DFT results

- LaNiGe [P-6m2]: PBEsol Debye temperature from elastic wave velocities 213.7 K
- Sr4Ga6O12Te [I-43m], on the lattice of Sr4Al6O12Te: PBEsol min. optical phonon freq. at Γ (imag. as negative) -65.87 1/cm
- Cs2SrMg2S4 [C2/m], -0.8% biaxial strain in the (001) plane: PBEsol (remark: without LO-TO splitting) top zone-centre optical mode 389 1/cm
- ordered CdSn0.5Si0.5As2 [I-4]: r²SCAN bulk elastic modulus 61 GPa
- PbLa2TiO6 [R-3]: HSE06 formation energy from the elements -2.87 eV per atom
- Li4Sr3SnGeN6 [Cm]: r²SCAN (remark: without LO-TO splitting) top zone-centre optical mode 735 1/cm
- HgIn2SeTe3 [P1]: PBEsol bulk elastic modulus 27 GPa
- Ca2HfS4 [I4/mmm]: PET-OMat-S (machine-learned potential) formation energy from the elements -1.68 eV per atom
- cubic antiperovskite Ca3SnO, -1.5% uniaxial strain along [111]: r²SCAN0 V/N 22.1 A^3/atom [measured: unstrained Ca3SnO (Pm-3m): volume 22.59 Å³/atom (diffraction)]
- Hf3InN [Pm-3m], on the lattice of Ti3InN: HSE06 theoretical Eg 0.00 eV
- Au2In2PdSb [R3m]: r²SCAN+SOC (remark: doubtful: it includes the strain energy of another functional's geometry) formation energy from the elements -0.19 eV per atom
- SrPdAuSi2 [I-4m2]: PBEsol second-order elastic constant C33 173.1 GPa, second-order elastic constant C44 57.16 GPa, isotropic Poisson ratio (VRH) 0.303, polycrystalline longitudinal sound velocity 4.584 km s⁻¹, aggregate shear-wave velocity VS 2.436 km s⁻¹, Debye temperature from elastic wave velocities 305.5 K
- BaCaScNbO6 [F-43m]: PBEsol average electronic part of the relative permittivity 5.135, orientationally averaged refractive index in the long-wavelength limit 2.266, birefringence (ne − no) 0.000
- Ta3W2N5 [P-6m2]: SevenNet-0 (machine-learned potential) (remark: without LO-TO splitting) top zone-centre optical mode 618 1/cm
- Ti4MoPd3 [P4/mmm]: r²SCAN-L formation energy from the elements -0.39 eV per atom
- La2O2Te (lanthanum oxytelluride) [I4/mmm], +1.5% uniaxial strain along [110]: r²SCAN cell parameter a 4.152 angstrom, lattice parameter c 13.09 angstrom, theoretical density 6.439 g/cc, average nearest-neighbor distance 2.628 angstrom, minimum first-shell coordination distance d_min of Te 3.582 angstrom, longest Te–X distance (X = first-shell neighbor) 4.454 angstrom [measured: unstrained La2O2Te (I4/mmm): a = 4.113, c = 13.08 Å (diffraction)]
- Rb2CaMgF6 [Fm-3m], at 1.5 GPa: LDA (remark: without LO-TO splitting) top zone-centre optical mode 528 1/cm
- CaAlF6 [Fm-3m], +1.5% uniaxial strain along [111]: vdW-DF3-opt1 theoretical Eg 0.00 eV
- Pt5Au [P4/mmm], -1.2% biaxial strain in the (001) plane: HSE06 V/N 15.5 A^3/atom
- Ir5Ni [P4/mmm]: PBEsol+SOC electronic density of states near the Fermi level (within about 0.2 eV) 1.066 states/eV per atom
- K2Te5 [C2/m]: LDA V/N 34.0 A^3/atom
- Cs2SeI4 [I4/mmm], +1.5% biaxial strain in the (001) plane: PET-OMAD-S+D3(BJ) (machine-learned potential) V/N 45.1 A^3/atom
- KYSe2 [R3m]: SG4 V/N 28.4 A^3/atom
- WPt2 [Immm], at 4 GPa: rev-vdW-DF2 V/N 15.1 A^3/atom